First-principles data

According to r²SCAN, MgCu4Sn-type Ni4MgLa (remark: the magnetic order is undecided) has a maximum on-site magnetic moment of 0.24 μ_B, a saturation magnetization of 0.09 T, a modulus of the electron spin polarization P(E_F) of 59 % and an energy of the lowest non-ferromagnetic order relative to the ferromagnetic state of 4 meV per magnetic atom.
At the GGA-PBE level, LaOS in I4/mmm shows a volume per atom of 20.8 Å³/atom. In the lab, LaOS (Cmce) shows a volume of 19.43 Å³/atom (diffraction).